Calculated properties

At the r2SCAN meta-GGA level, H4HfV2 (I41/a) shows a unit-cell parameter a of 5.390 Å, a unit-cell parameter c of 7.790 Å, a D_calc of 8.346 g/cm^3, an average nearest-neighbor distance of 1.822 Å and a mean separation ⟨d⟩ between hafnium and its 8 closest neighbors of 2.027 Å.
At the DFT (PBEsol) level, CuGaW2O8 (P2) shows a unit-cell parameter a of 4.598 Å, a b-axis lattice constant of 5.635 Å and a unit-cell parameter c of 4.923 Å.
According to r2SCAN meta-GGA, Si(B) in B2NP (P-4m2) (12.5% Si) has a unit-cell parameter a of 2.996 Å, a unit-cell parameter c of 4.144 Å, an average nearest-neighbor distance at the 4-coordinate dopant site of 1.948 Å and a ΔV_atom/V_atom of 6.762 %.
At the DFT (PBEsol) level, GeSi3C4 (P3m1) shows a unit-cell parameter a of 3.116 Å and a unit-cell parameter c of 10.20 Å.
According to r2SCAN meta-GGA, Nb substituting for Ti in TiB (Pnma) (1 in 16) has a unit-cell parameter a of 6.110 Å, a b-axis lattice constant of 3.052 Å, a unit-cell parameter c of 4.568 Å, an average nearest-neighbor distance at the 7-coordinate dopant site of 2.403 Å and a ΔV_atom/V_atom of 0.523 %.
According to DFT (PBE), Ge2TaTi (Amm2) has a unit-cell parameter a of 8.488 Å, a b-axis lattice constant of 3.032 Å, a unit-cell parameter c of 5.192 Å, a D_calc of 9.299 g/cm^3, an average nearest-neighbor distance of 2.730 Å and a smallest interatomic separation of 2.716 Å.
According to DFT (PBE), ClNi3PSn2 (R3m) has a unit-cell parameter a of 5.505 Å and a unit-cell parameter c of 13.57 Å.
Experiment gives Rh3Te2 (Cmcm) a = 3.697, b = 12.446, c = 7.694 Å (diffraction, on the paper's own axes). At the DFT (PBEsol) level, Rh3Te2 (Cmcm) shows a unit-cell parameter a of 3.696 Å, a b-axis lattice constant of 12.36 Å, a unit-cell parameter c of 7.713 Å, a D_calc of 10.63 g/cm^3, an average nearest-neighbor distance of 2.631 Å and a smallest interatomic separation of 2.612 Å.
At the DFT-LDA level, Bi(S) (site 2 of 2) in ordered Ba0.5Sr0.5SO3 (Pm) (25% Bi) (remark: doubtful) shows a unit-cell parameter a of 4.397 Å and an average nearest-neighbor distance at the 3-coordinate dopant site of 2.044 Å.
At the DFT (PBE) level, As(Si) (next to 3 Ni and 6 Pd) in GeNi3Pd3Si2 (P3) (1 in 6) shows a unit-cell parameter a of 6.208 Å, a unit-cell parameter c of 3.573 Å, an average nearest-neighbor distance at the 9-coordinate dopant site of 2.543 Å and a ΔV_atom/V_atom of 1.038 %.
Experiment gives GeMgN2 (Pna21) a = 5.502, b = 6.625, c = 5.184 Å (293 K, powder XRD, on the paper's own axes). According to DFT-LDA, wurtzite-derived GeMgN2 has a unit-cell parameter a of 5.466 Å, a b-axis lattice constant of 6.569 Å and a unit-cell parameter c of 5.141 Å.
In the lab, MgO5Ti2 (Cmcm) shows a = 3.745, b = 9.728, c = 9.99 Å (diffraction, on the paper's own axes) and a density of 3.58 g/cm³. According to DFT (PBE), karrooite (MgO5Ti2) has a unit-cell parameter a of 3.753 Å, a b-axis lattice constant of 9.816 Å, a unit-cell parameter c of 10.12 Å, a D_calc of 3.562 g/cm^3, an average nearest-neighbor distance of 1.899 Å and a smallest interatomic separation of 1.811 Å.
At the DFT (PBE) level, Cd(Al) in AlCuSe4Zn2 (I-42m) (1 in 4) shows a unit-cell parameter a of 5.697 Å, a unit-cell parameter c of 11.48 Å, an average nearest-neighbor distance at the 4-coordinate dopant site of 2.626 Å and a ΔV_atom/V_atom of 1.515 %.
At the DFT (PBEsol) level, Zr(Ca) in CaCu5 (P6/mmm) (1 in 6) shows a unit-cell parameter a of 4.973 Å, a unit-cell parameter c of 4.018 Å, an average nearest-neighbor distance at the 18-coordinate dopant site of 3.041 Å and a ΔV_atom/V_atom of -1.317 %.
According to DFT (PBE), a (001) film of Ti3GaAl2 (about 14 Å thick ({101} on the underlying tetragonal axes)) has a unit-cell parameter a of 2.824 Å, a b-axis lattice constant of 4.920 Å, an average nearest-neighbor distance of 2.783 Å and a geometric thickness (center to center of the outermost atoms) of 11.85 Å.
At the DFT-LDA level, a vanadium dopant on a Ti site in a sheet of S2Ti (1 in 12) shows a unit-cell parameter a of 3.295 Å, a geometric thickness (center to center of the outermost atoms) of 2.869 Å, an average nearest-neighbor distance at the 6-coordinate dopant site of 2.334 Å and a ΔA_atom/A_atom of -1.262 %.
At the DFT (PBEsol) level, Ni substituting for Co in Fe7Co (Im-3m) (1 in 4) shows a unit-cell parameter a of 5.595 Å, an average nearest-neighbor distance at the 8-coordinate dopant site of 2.438 Å and a ΔV_atom/V_atom of 0.121 %.
At the DFT (PBEsol) level, Au(Pt) in Fe3Ni4Pd3Pt2 (P2/m) (1 in 4) shows a unit-cell parameter a of 5.268 Å, a b-axis lattice constant of 3.677 Å, a unit-cell parameter c of 8.311 Å, an average nearest-neighbor distance at the 12-coordinate dopant site of 2.654 Å and a ΔV_atom/V_atom of 0.545 %.
At the PBE+D3(BJ) level, ordered In0.5Ga0.5S0.5Se0.5 (R3m) shows a unit-cell parameter a of 3.799 Å, a unit-cell parameter c of 23.99 Å, a D_calc of 4.910 g/cm^3, an average nearest-neighbor distance of 2.509 Å and a mean interlayer distance of 7.998 Å.
At the r2SCAN meta-GGA level, Zn(Si) (next to 6 Si, 5 Ti and 1 W) in Ge2Si2Ti3W (Pm) (1 in 8) shows a unit-cell parameter a of 4.922 Å, a b-axis lattice constant of 3.020 Å, a unit-cell parameter c of 8.268 Å, an average nearest-neighbor distance at the 12-coordinate dopant site of 2.771 Å and a ΔV_atom/V_atom of 0.263 %.
At the DFT (PBEsol) level, Hg(Ga) in chalcopyrite CuGaS2 (I-42d) (25% Hg) shows a unit-cell parameter a of 5.313 Å, a unit-cell parameter c of 10.70 Å, an average nearest-neighbor distance at the 4-coordinate dopant site of 2.489 Å and a ΔV_atom/V_atom of 3.300 %.
At the DFT (PBEsol) level, ordered TiW0.5Mo0.5Si2 (Pmm2) shows a unit-cell parameter a of 3.043 Å, a b-axis lattice constant of 8.014 Å and a unit-cell parameter c of 4.699 Å.
According to rev-vdW-DF2, a vanadium dopant on a Hf site in HfSTe3W (P3m1) (1 in 4) has a unit-cell parameter a of 3.561 Å, a unit-cell parameter c of 13.63 Å, an average nearest-neighbor distance at the 3-coordinate dopant site of 2.456 Å and a ΔV_atom/V_atom of -2.505 %.
At the r2SCAN+D3(BJ) level, Cl(S) (site 4 of 4) in SSeW (Pm) (25% Cl) shows a unit-cell parameter a of 5.571 Å, a b-axis lattice constant of 3.232 Å, a unit-cell parameter c of 12.92 Å, an average nearest-neighbor distance at the 3-coordinate dopant site of 2.552 Å and a ΔV_atom/V_atom of 0.593 %.